| Compound | Space group | System | observed | Method | Result |
|---|---|---|---|---|---|
| rock-salt BaS | Fm-3m | - | volume = 32.58 Å³/atom (diffraction) | DFT (r2SCAN) | cell volume per atom 33 Å³/atom |
| Au2HfO5 | P1 | - | - | DFT (r2SCAN) | formation enthalpy -1.4 eV atom⁻¹ |
| PdCu2Sb2 | Pmn2_1 | - | - | DFT-PBEsol | cell volume per atom 19 Å³/atom |
| W2MnB4 | Immm | - | - | DFT (r2SCAN) | shear modulus G 176 GPa; Young's modulus E 436 GPa |
| thallium(I) sulfide (Tl2S) | P6_3/mmc | - | Tl2S (R3): volume = 28.91 Å³/atom (diffraction) | r2SCAN+rVV10 | cell volume per atom 30 Å³/atom |
| Ru2OBr2Cl4 | C2/m | (10-1) slab | - | r2SCAN+rVV10 | surface formation energy 0.2 J m-2 |
| CaMgPb | Pnma | (210) slab | - | DFT (r2SCAN) | valence band maximum below the vacuum level 4.0 eV |
| rock-salt lanthanum antimonide | Fm-3m | - | formation enthalpy = -261.1 kJ/mol (300 K, direct-reaction isoperibol calorimetry) | DFT (r2SCAN) | formation enthalpy -1.5 eV atom⁻¹ |
| Li2Ca3LaNi2N4 | P-4 | - | - | DFT (r2SCAN) | volumetric mass density 3.98 g cm⁻³; decomposition energy ΔE_d (compound minus competing phases) 43 meV atom⁻¹; cohesion energy 4.29 eV atom⁻¹; N(E_F) 0.47 per eV per atom |
| Mn3Be3C | Fd-3m | - | - | DFT (r2SCAN) | volumetric mass density 5.15 g cm⁻³; decomposition energy ΔE_d (compound minus competing phases) 31 meV atom⁻¹; cohesion energy 4.26 eV atom⁻¹; N(E_F) 0.35 per eV per atom |
| ordered Na0.5Li1.5S | P-3m1 | (01-12) slab | - | DFT (r2SCAN) | surface formation energy 0.4 J m-2 |
| Tl2MoO6 | C2/c | - | - | DFT (r2SCAN) | volumetric mass density 8.20 g cm⁻³; decomposition energy ΔE_d (compound minus competing phases) 5 meV atom⁻¹; cohesion energy 4.34 eV atom⁻¹ |